Calculated properties

Cu₃SbSe₄ in I4̄2m, (100) surface plane, 11.3 Å thick
functional: WC
remark: doubtful: the cell's symmetry or starting geometry may have kept it from a lower structure
work function: 5.34 eV

titanium orthosilicate (TiSiO₄) in P2
functional: GGA-PBE
volume: 16.6 Å³/atom

TiSnS₄ in Imma, (110) surface plane, 5.1 Å thick
functional: GGA-PBEsol
calculated smallest direct gap: 0.585 eV

Co₂Ni₂Al₃In in I4mm
functional: r²SCAN
remark: doubtful: it includes the strain energy of another functional's geometry
energy of mixing from CoNiIn2 and CoNiAl2 in the P4/mmm structure: 62.74 meV/atom

nickel disilicide (NiSi₂), (111) slab, thickness ~9 Å, Cu replacing the outermost Si atoms
functional: GGA-PBE
density of states within about 0.2 eV of the Fermi level: 0.416 states/eV per atom

InGa3O6 in R3, neutral Ga vacancy (site 1 of 3), 40-atom cell
functional: GGA-PBE
mean outward shift of the defect site's first shell of neighbours: 0.228 Å
largest shift of a host atom: 0.387 Å

Pd2Ni3 in C2/m, (100) surface, 7.4 Å film
functional: GGA-PBEsol
density of states within about 0.2 eV of the Fermi level: 1.769 states/eV per atom
spin polarisation near the Fermi level: -81.07 %
largest spin moment on one atom: 0.906 μB

MnNiP₂S₆ in C2
functional: rev-vdW-DF2
volume: 19.1 Å³/atom

calcium dichloride (CaCl₂) in Fm3̄m
functional: rev-vdW-DF2
volume: 25.1 Å³/atom
measured: CaCl2 (Pnnm): volume 28.09 Å³/atom (diffraction)

hafnium(IV) carbide (HfC) in P6₃/mmc, (0001) surface plane, 7.0 Å thick
functional: GGA-PBE
ionization potential: 3.99 eV

Cu₃AlIn₂O₆ in C2/m, (010) surface plane, 14.2 Å thick
functional: r²SCAN
ionization potential: 4.04 eV

1T-hafnium(IV) sulfide, 2D sheet, N = 3 layers
functional: HSE06@PBE
electron affinity: 4.78 eV

CuSi₂N₃ in Cmc2₁, (110) surface plane, 14.2 Å thick
functional: r²SCAN
mean distance to the nearest neighbour: 1.741 Å
distance between the film's outermost nuclei: 12.94 Å
shortest distance between two atoms: 1.647 Å

Hg₂Al₃InTe₈ in C2
functional: MACE-MPA-0+D3(BJ) (machine-learned potential)
shear modulus (Hill average): 16.14 GPa
Young's modulus (Hill average): 41.74 GPa
highest zone-centre vibration of the computed cell: 316.0 cm⁻¹
energy of mixing from HgAl2Te4 and HgIn2Te4 in the I-4 structure: 2.826 meV/atom

Al2Ga2PSb3 in Amm2
functional: PET-OMAD-S (machine-learned potential)
longitudinal speed of sound in a polycrystal: 4.509 km/s
transverse speed of sound in a polycrystal: 2.490 km/s
elastic Debye temperature: 277.1 K

titanium(III) nitride (TiN) in I4/mmm, B-for-N substitution (B_N), (001)-oriented, in-plane biaxial strain of -1%, 1 of 16 sites doped
functional: GGA-PBEsol
substitution energy: 2.89 eV

BaSr₃F₄Cl₄ in I4mm
functional: GGA-PBE
longitudinal speed of sound in a polycrystal: 4.265 km/s
transverse speed of sound in a polycrystal: 2.271 km/s
elastic Debye temperature: 272.2 K

Cd₅HgS₃Se₃ in Pm
functional: Stillinger-Weber (force field)
shear modulus (Hill average): 33.09 GPa
Young's modulus (Hill average): 83.39 GPa
highest zone-centre vibration of the computed cell: 363.2 cm⁻¹
Poisson's ratio (Hill average): 0.260
longitudinal speed of sound in a polycrystal: 4.205 km/s
transverse speed of sound in a polycrystal: 2.395 km/s

Ti₂Sn₃S₁₀ in C2/m, 2D sheet, layer number N = 1
functional: PBE+D3(BJ)
mean distance to the nearest neighbour: 2.470 Å
height between the outermost atoms: 3.030 Å
lattice constant a: 3.557 Å
lattice constant b: 30.95 Å

MgAg₃ in I4/mmm, (100) surface plane, 8.2 Å thick
functional: GGA-PBE
remark: doubtful
density of states within about 0.2 eV of the Fermi level: 0.322 states/eV per atom

face-centered cubic palladium, (111) surface plane, 20.5 Å thick
functional: GGA-PBE
density of states within about 0.2 eV of the Fermi level: 2.271 states/eV per atom

hafnium zirconate (HfZrO₄) in I4₁/a, (110) surface plane, 7.1 Å thick
functional: r²SCAN
ionization potential: 5.95 eV

NbSnS₂ in P6₃/mmc, Al-for-Sn substitution (Al_Sn), on 1 of 8 sublattice sites
functional: revTPSS
density of states within about 0.4 eV of the Fermi level: 0.335 states/eV per atom

Ni₃Sn₄ in C2/m
functional: r²SCAN
density of states within about 0.2 eV of the Fermi level: 0.408 states/eV per atom

PdSn₄ in Ccce
functional: GGA-PBE
density of states within about 0.4 eV of the Fermi level: 0.462 states/eV per atom

TiMoS2Se2 in P3m1, neutral Mo vacancy, 24-atom cell
functional: r2SCAN+rVV10
density of states within about 0.4 eV of the Fermi level: 0.408 states/eV per atom

hafnium(IV) selenide (HfSe₂), P-for-Se substitution (P_Se) in a sheet, -0.8% in-plane biaxial strain, 4.17% P doping
functional: GGA-PBE
work function: 5.82 eV

indium monoantimonide (InSb), (100) slab, thickness ~12 Å, As replacing the outermost Sb atoms
functional: rVV10
calculated band gap: 0.00 eV

AgCuAl₆ in Pmmm, Pd-for-Cu substitution (Pd_Cu), on 1 of 4 sublattice sites
functional: SCAN
remark: doubtful
density of states within about 0.4 eV of the Fermi level: 0.303 states/eV per atom

B1 titanium(IV) carbide, (001) surface plane, 8.6 Å thick
functional: r²SCAN
density of states within about 0.2 eV of the Fermi level: 0.141 states/eV per atom

Mg2SnSiN4 in I-4, neutral Si-on-Mg antisite (site 2 of 2), 40-atom cell
functional: GGA-PBEsol
mean outward shift of the defect site's first shell of neighbours: -0.288 Å
largest shift of a host atom: 0.290 Å

RhCo in P-6m2, (11-20) surface, 6.5 Å film
functional: GGA-PBEsol
density of states within about 0.2 eV of the Fermi level: 1.471 states/eV per atom
spin polarisation near the Fermi level: -33.04 %
largest spin moment on one atom: 1.987 μB